DFT results

HSE06 predicts that tetragonal TiFe4S4 in I4/m (remark: doubtful) has a max. atomic spin moment m_s of 3.173 μ_B.
PBEsol predicts that trigonal LiRuF6 in P312 has a max. atomic spin moment m_s of 1.716 μ_B.
B1WC gives cubic Ba2RuInO6 in Fm-3m (remark: not the ground state) a max. atomic spin moment m_s of 2.024 μ_B.
B3PW91 predicts that rhombohedral Bi2CrAlO6 in R3 has a max. atomic spin moment m_s of 2.814 μ_B.
PBEsol+U predicts that orthorhombic Rb2VCl3F in Immm (ε_[001] = +2.4%, uniaxial) (remark: not the ground state) has a max. atomic spin moment m_s of 2.705 μ_B.
r²SCAN+rVV10 predicts that monoclinic CoPb2I6 in C2/m has a max. atomic spin moment m_s of 2.561 μ_B.
SCAN gives Cu3Au-type Pt3Ni a max. atomic spin moment m_s of 1.015 μ_B.
HSE06 gives monoclinic Cr2InGaO6 in Pm a max. atomic spin moment m_s of 2.628 μ_B.
r²SCAN+SOC gives monoclinic OsHBr6 in C2/m (at 4 GPa) a max. atomic spin moment m_s of 1.597 μ_B and a maximum absolute m_orb over all atomic sites of 0.035 μ_B.
r²SCAN+rVV10 gives orthorhombic CdMnTe2 in Pmm2 (lattice fixed to that of CdZnTe2) a max. atomic spin moment m_s of 4.537 μ_B.
HSE03 predicts that Pb2FeO2F2 in I4/mmm has a max. atomic spin moment m_s of 3.594 μ_B.
LDA gives cubic Cs2NaMoF6 in Fm-3m a max. atomic spin moment m_s of 2.380 μ_B.
B1WC gives RbCeS2 in R-3m (+2.4% uniaxial strain along [1-100]) a max. atomic spin moment m_s of 0.982 μ_B, a strain-induced change in total energy of 3.197 meV atom⁻¹ and an axial stress under uniaxial loading (tensile positive) of 1.596 GPa.
SCAN+rVV10 gives VInSbF6 in P3 (-1% biaxial strain in the (0001) plane) a max. atomic spin moment m_s of 2.654 μ_B.
ωB97X gives ilmenite-type MnNiO3 in R-3 (-2% biaxial strain in the (0001) plane) a max. atomic spin moment m_s of 2.816 μ_B. As measured, unstrained MnNiO3 (R-3) has an ordered moment of 2.2 μB (for Mn, neutron diffraction).
r²SCANh predicts that monoclinic Ca5VO6 in C2/m (ε_[010] = +1%, uniaxial) (remark: not the ground state) has a max. atomic spin moment m_s of 2.452 μ_B, a strain-induced change in total energy of 0.816 meV atom⁻¹ and an axial stress under uniaxial loading (tensile positive) of 2.010 GPa.
PBEsol predicts that Ba2CoGe in Cm (remark: doubtful) has a max. atomic spin moment m_s of 0.383 μ_B.
PBEsol predicts that KScMnCl6 in P312 has a max. atomic spin moment m_s of 4.431 μ_B.
PBEsol+SOC predicts that monoclinic MgMn3SeTe3 in C2 has a max. atomic spin moment m_s of 4.108 μ_B and a maximum absolute m_orb over all atomic sites of 0.034 μ_B.
PBEsol gives KGdTe2 in R-3m (-0.8% uniaxial strain along [0001]) a max. atomic spin moment m_s of 6.954 μ_B, a strain-induced change in total energy of 0.242 meV atom⁻¹ and an axial stress under uniaxial loading (tensile positive) of -0.277 GPa.
PBEsol predicts that rhombohedral Ba2LaRuO6 in R-3 (ε_[11-20] = +2%, uniaxial) (remark: not the ground state) has a max. atomic spin moment m_s of 1.664 μ_B, a strain-induced change in total energy of 1.874 meV atom⁻¹ and an axial stress under uniaxial loading (tensile positive) of 2.250 GPa. Experimentally, unstrained Ba2LaRuO6 (P-1) has an ordered moment of 1.96 μB (powder, for Ru, neutron diffraction).
r²SCAN predicts that CaCrBr5Cl in P1 has a max. atomic spin moment m_s of 2.765 μ_B.
r²SCAN gives rhombohedral MnZrO3 in R-3 a max. atomic spin moment m_s of 4.345 μ_B.
MS-PBEl predicts that rhombohedral KErS2 in R-3m (remark: not the ground state) has a max. atomic spin moment m_s of 2.855 μ_B.
vdW-DF2 gives trigonal ZrVBr6 in P-31m (at 3 GPa) a max. atomic spin moment m_s of 2.376 μ_B.
optB88-vdW predicts that wolframite-type NiMoO4 in P2/c (remark: not the ground state) has a max. atomic spin moment m_s of 1.519 μ_B. In the lab, NiMoO4 (C2/m) shows an ordered moment of 1.62 μB (for Ni, 1.5 K, neutron powder diffraction).
PBEsol gives trigonal SrCuO6I in P312 (under uniaxial strain of +1.5% in the [1-100] direction, other dimensions fixed) a max. atomic spin moment m_s of 0.908 μ_B.
r²SCAN gives hexagonal Cd2MnS3 in P63mc (ε_biax = +3% in the (11-20) plane) (remark: not the ground state) a max. atomic spin moment m_s of 4.468 μ_B, a strain-induced change in total energy of 11.41 meV atom⁻¹ and an average in-plane stress (tensile positive) of 2.573 GPa.
r²SCAN+rVV10 gives BaSr5Ni2O8 in C2 a max. atomic spin moment m_s of 1.371 μ_B and a mixing energy relative to Ba3NiO4 and Sr3NiO4 in the R-3c structure of 11.75 meV atom⁻¹.
optB88-vdW predicts that NiZrO3 in R-3 has a max. atomic spin moment m_s of 1.553 μ_B.
HSE06 predicts that rhombohedral TiAlO3 in R-3 has a max. atomic spin moment m_s of 0.858 μ_B.
PBEsol predicts that NiSnO3 in R-3 (-2.25% uniaxial strain along [11-20]) has a max. atomic spin moment m_s of 1.566 μ_B, a strain-induced change in total energy of 3.509 meV atom⁻¹ and an axial stress under uniaxial loading (tensile positive) of -4.448 GPa.